DFT results

[DFT-r2SCAN] CdZnAl4O8 (F-43m), at 20 gigapascals: lattice parameter along the a axis = 8.020 angstrom, volumetric mass density = 5.327 g/cm^3, average nearest-neighbor distance = 1.886 angstrom, mean bond length between the Al site and its 6 nearest neighbours = 1.879 angstrom
[SevenNet-0 (machine-learned potential)] Fe4CoNi3 (I4/mmm): lowest optical-branch frequency at the BZ center (negative for an imaginary mode) = 89.67 cm⁻¹
[CHGNet 0.3.0 (machine-learned potential)] purple plague (AuAl2): volume = 19 A^3/atom; vs lab value: volume 18.00 Å³/atom (diffraction)
[r2SCAN+rVV10] ordered Mg0.5Cd0.5 (Pm-3m): density of states within about 0.2 eV of the Fermi energy = 0.307 states/eV per atom
[DFT (LDA)] SrCoPO2 (P4/mmm): net spin moment = 0.2 μ_B/atom
[PET-OMat-S (machine-learned potential)] BiFeO3 (R3c), +1% (0001) biaxial strain, out-of-plane dimension fixed (remark: not the ground state): total energy per atom referenced to zero strain = 2.502 meV per atom, mean biaxial stress (tension positive) = 3.049 GPa
[PET-OMat-S+D3(BJ) (machine-learned potential)] CaCdZn2O4 (Amm2): volume = 15 A^3/atom
[DFT-PBEsol] TiGePTe2, sheet: lattice parameter along the a axis = 3.577 angstrom, average nearest-neighbor distance = 2.645 angstrom, vertical distance between the top and bottom atoms = 6.829 angstrom, shortest Ge–neighbor distance in the first coordination shell = 2.672 angstrom, first-shell Ge bond distance (max.) = 2.811 angstrom
[DFT-r2SCAN] ordered Zr0.25Hf0.75O2 (Cmmm): volume = 13 A^3/atom
[vdW-DF-cx] Ge3Si3N8 (R3): theoretical Eg (direct) = 3.111 eV
[DFT-PBEsol] Pt2NiPdGe2Si2 (Pm), +4.5% shear, axes [100] and [001]: theoretical Eg = 0.0 eV
[DFT-PBEsol] AlGaNAs (Pm): formation enthalpy = -0.5 eV atom⁻¹
[DFT-PBEsol] ordered Hf0.5Zr0.5O2 (Pc), +2% (010) biaxial strain, out-of-plane dimension fixed: reciprocal of the direction-averaged inverse hole effective mass = 1.820 m0, total energy per atom referenced to zero strain = 13.65 meV per atom, mean biaxial stress (tension positive) = 10.10 GPa
[DFT-r2SCAN] HfTaN2 (C2): density of states within about 0.4 eV of the Fermi energy = 0.291 states/eV per atom
[DFT-r2SCAN] InGaSe2, sheet, -0.75% biaxial strain in its plane: reciprocal of the direction-averaged inverse hole effective mass = 3.622 m0, total energy per atom referenced to zero strain = 1.132 meV per atom, mean normal membrane stress (tension positive) = -0.654 N/m
[DFT-PBE] RuCoAg2 (Fm-3m): volume = 15 A^3/atom